First-principles data

r2SCAN gives CdAlGe3Si3AsS (R3m) (temperature: 300) a κ_L,c(300 K) from DFT (r2SCAN) + phonon BTE of 8.25 W/m-K and a lattice thermal conductivity enhancement on isotopic purification at 300 K (r2SCAN) of 14.1 %.
PBEsol predicts that Hf2SiSe (P6_3/mmc) has a theoretical energy gap of 0.00 eV.
r2SCAN predicts that LiAlO2 (I-42d) (temperature: 300) has a largest eigenvalue of κ_lat (r2SCAN, phonon BTE, T = 300 K) of 37.68 W/m-K, a direction-averaged phonon thermal conductivity of the isotopically pure crystal at 300 K from the Boltzmann transport equation with r2SCAN of 30.65 W/m-K, a relative weight of four-phonon processes in the scattering of heat-conducting phonons at 300 K (r2SCAN Boltzmann transport) of 5.0 %, a phonon mean-free-path at a normalised accumulated thermal conductivity of 0.5 at 300 K (Peierls–Boltzmann equation, r²SCAN) of 39.2 nm, a phononic thermal conductivity κ_ph parallel to the crystallographic a axis at 300 K from the BTE at the r2SCAN level of 26.32 W/m-K and a κ_L along b at 300 K (r2SCAN, phonon BTE) of 26.32 W/m-K. In the lab, LiAlO2 (P41212) shows a thermal conductivity of 13.5 W/(m K) (300 K, experimental value quoted from Ortiz et al.).
r2SCAN gives MgW2O6 (P4_2/mnm) (temperature: 300) a κ_L,c(300 K) from DFT (r2SCAN) + phonon BTE of 8.45 W/m-K.
Boltzmann equation in r2SCAN gives LiBe2AlGe4S8Cl8 (Cc) (temperature: 300) a mean relative spectral width of the phonon modes at 300 K from Boltzmann transport theory at the r²SCAN level of 2.40 % and a r2SCAN BTE coherent share of κ_lat at 300 K of 28.00 %.
r2SCAN+rVV10 gives the (100) surface of Mg2ZnSe6 (P21/c) (another cut) a surface formation energy of 0.46 J m-2.
r2SCAN predicts that Rb4KBa (P4/mmm) has a current spin polarization (I_maj − I_min)/(I_maj + I_min) of 0.00 %, a minimum plasma frequency over all directions of 2.73 eV, a largest plasma energy ħω_p along any direction of 2.92 eV, a ρλ product of 36.1 10⁻¹⁶ Ω m², a ρλ along the best axis of 35.5 10⁻¹⁶ Ω m² and a resistivity–mean free path product along the least favorable axis of 36.3 10⁻¹⁶ Ω m².
HSE06 gives ordered Rb2Mg1.5Hg1.5Te4 (P-1) a theoretical smallest direct gap of 2.32 eV and a theoretical band gap with SOC of 2.13 eV.
r2SCAN gives the (105) surface of CaCo4 (I4/mmm) a surface formation energy of 1.65 J m-2.
r2SCAN predicts that GaMo4Se4S4 (F-43m) has a formation enthalpy of -0.84 eV atom⁻¹.
r2SCAN+rVV10 predicts that Ca2Sb2Te2S3 (P-3m1) has a net magnetization of 0.00 μB/atom.
r2SCAN, from the Fermi surface predicts that LiY2O3 (Immm) has an average Drude plasma frequency of 3.59 eV.
DD-r2SCANH with spin-orbit coupling gives GeS2 (Cmc21) a theoretical energy gap of 2.91 eV. Experimentally, GeS2 (phase not stated) has a band gap of 3.4 eV.
r2SCAN gives the (110) surface of ReRuB (Cmmm) a surface formation energy of 0.72 J m-2.
r2SCAN, for the best-conducting or the mean polarisation gives Y14N9S5 (R-3m) a lowest plasmon energy for the most conductive or the average polarisation of 1.98 eV.
r2SCAN gives the (012) surface of TaCu3Po4 (Fmm2) (remark: may be polar) a surface formation energy of 0.33 J m-2.
r2SCAN predicts that Sr4Ge3O10 (I4/mmm) has a V/N of 11.8 Å³/atom.
r2SCAN+rVV10, from the Fermi surface predicts that Ge5AsTe4 (I4/mmm) has an average Drude plasma frequency of 4.74 eV.
r2SCAN gives the (31-2) surface of Cs2Bi2V2MoO12 (Cc) a surface formation energy of 0.35 J m-2.
r2SCAN gives LaRh3O6 (Cmmm) a modulus of rigidity of 70 GPa and an E-modulus of 189 GPa.
r2SCAN predicts that the (101) surface of Sc3S4 (C2/m) has a surface formation energy of 0.63 J m-2.
r2SCAN gives Sc4Ga4Ti7GeNb4Sb4O48 (Cm) a formation enthalpy of -2.74 eV atom⁻¹.
r2SCAN predicts that MgSi9C9 (P3m1) (temperature: 300) has a largest eigenvalue of κ_lat (r2SCAN, phonon BTE, T = 300 K) of 130.78 W/m-K, a direction-averaged phonon thermal conductivity of the isotopically pure crystal at 300 K from the Boltzmann transport equation with r2SCAN of 119.99 W/m-K, a relative weight of four-phonon processes in the scattering of heat-conducting phonons at 300 K (r2SCAN Boltzmann transport) of 4.2 %, a phonon mean-free-path at a normalised accumulated thermal conductivity of 0.5 at 300 K (Peierls–Boltzmann equation, r²SCAN) of 87.5 nm, a phononic thermal conductivity κ_ph parallel to the crystallographic a axis at 300 K from the BTE at the r2SCAN level of 130.78 W/m-K and a κ_L along b at 300 K (r2SCAN, phonon BTE) of 130.78 W/m-K.
a symmetry test for polarity (on r2SCAN+D4's structure) predicts that NbSe2I2 (C2/m) has a theoretical polarization switching field of 0 MV/cm.
strained cells' levels (r2SCAN, without spin-orbit coupling) predicts that BaAgCuSiTe4 (I-4) (temperature: 600, bands: hse06, carriers: holes, doping: 19) has a valence-band deformation potential of 1.3 eV.
r2SCAN+U gives KNi2CoO6 (Cmcm) (element: Co) a principal EFG component V_zz at Co of -0.97 10²¹ V/m², a field-gradient asymmetry (V_xx − V_yy)/V_zz at the Co nucleus of 0.43, an absolute value of the ⁵⁹Co quadrupolar coupling of 9.90 MHz and a highest nuclear quadrupole resonance frequency of cobalt-59 of 2.08 MHz.
r2SCAN predicts that Ca2AuN (Cmcm) has a net magnetization of 0.00 μB/atom.
HSE06 gives BIBO (BiB3O6) a theoretical energy gap of 5.29 eV. In experiments on it, the band gap is 4.55 eV (single crystal).
linear response in r2SCAN gives Sc5S4Cl2 (P3m1) a λ_ep of 0.76.
PBEsol gives CdGa2O4 (R3m) a bulk modulus B_0 of 158 GPa.
r2SCAN predicts that the (102) surface of famatinite In0.25Ga0.75As has an ionization potential (IP) of 5.15 eV.
Boltzmann equation in the hybrid HSE06 gives rutile GeO2 (P42/mnm) a coherence fraction κ_C/κ_L at 300 K (HSE06, BTE) of 0.55 %, a κ_L,max/κ_L,min (HSE06, 300 K) of 1.6, a lowest principal lattice thermal conductivity κ_lat at T = 300 K with the HSE06 hybrid functional of 38.28 W/m-K, a mean phonon Γ/ω (HSE06, 300 K) of 0.9 % and a direction-averaged lattice thermal conductivity κ_lat at 300 K from the HSE06 phonon BTE of 46.46 W/m-K. Experimentally, GeO2 (P42/mnm) has a thermal conductivity of 52.9 W/(m K) (film, 1100 nm, along c, 300 K, time-domain thermoreflectance).